DFT results

SrPtCuZn (space group R3m), ε = +2.4% along [1-100], all other strain components zero by DFT-r2SCAN -> average DOS within approximately ±0.2 eV of the Fermi level 0.366 states/eV per atom, ⟨v_F⟩ 6.606 10⁵ m/s, energy difference ΔE with respect to the unstrained lattice 5.263 meV per atom, applied uniaxial stress (σ > 0 for tension) 3.160 GPa
Ba₂Ta₂O₇ (space group Cmcm), P = 20 GPa by DFT-PBEsol -> low-frequency dielectric constant 24
KNaCdO₂ (space group C2/m) by DFT-HSE06 -> average nearest-neighbor distance at the 5-coordinate K site 2.873 angstrom
MgNiP (space group P4/nmm) by DFT (LDA) -> volume 14 Å^3/atom
Y₃RuNi₂ (space group P4/mmm), constrained to the Y₃RuAu₂ lattice by DFT-PBEsol -> average DOS within approximately ±0.2 eV of the Fermi level 0.588 states/eV per atom, intraband plasma frequency ω_p (isotropic average) 4.094 eV, in-plane Drude plasma frequency 3.580 eV, unscreened plasma frequency along c 4.964 eV, ρ × λ (directional average) 14.94 10⁻¹⁶ Ω m², product of resistivity and electron mean free path in the ab plane 18.29 10⁻¹⁶ Ω m²
wolframite-type gallium niobate by DFT-r2SCAN -> volume 11 Å^3/atom [experiment: GaNbO4 (C2): volume 12.59 Å³/atom (diffraction)]
Ru₅Pt (space group P-62m) by DFT-HSE06 -> volume 13 Å^3/atom
ZrSeH₂ (space group R3m) by DFT-r2SCAN -> m_h* (harmonic average over directions) 2.784 m_0